First-principles data

Crystal	Space group	Case	Functional	Calculated energy band gap [eV]	experiment
Li3NbO4	Imm2, #44	-	DFT-HSE06	4.75	-
Pb7S2Se2Te3	R-3m, #166	-	HSE12	1.06	-
ordered In0.2Al0.8Sb	Cm, #8	using the GaAl4Sb5 cell parameters	AM05	1.07	-
ordered Ga0.2Al0.8P	I-4m2, #119	using the GaAl4As5 cell parameters	DFT-PBEsol	1.64	-
IrAgCuAl	F-43m, #216	using the IrPdCuAl cell parameters	HISS	0.00	-
Cu3Sn	P6_3/mmc, #194	+1.5% (11-20) biaxial strain	DFT-HSE06	0.00	unstrained Cu3Sn (phase not stated): band gap = 0 eV (a metal, no gap)
SrZn2CdGa	I4mm	-	DFT-PBEsol	0.00	-
ordered SnSe0.5S0.25Te0.25	Cmmm, #65	using the Pb4Se2STe cell parameters	B3LYP	0.74	-
ZnSiP2	Pna21	-	DFT-HSE06	2.21	ZnSiP2 (chalcopyrite, I-42d): band gap = 2.1 eV (earlier experiments on single crystals)
Cs2KRbSe2	P-4m2	-	DFT-HSE06	2.58	-
ordered Ca2AsBr0.5I0.5	R-3m, #166	-	r2SCAN+SOC	1.77	-
Zr4PdAu	P4/mmm	-	HISS	0.00	-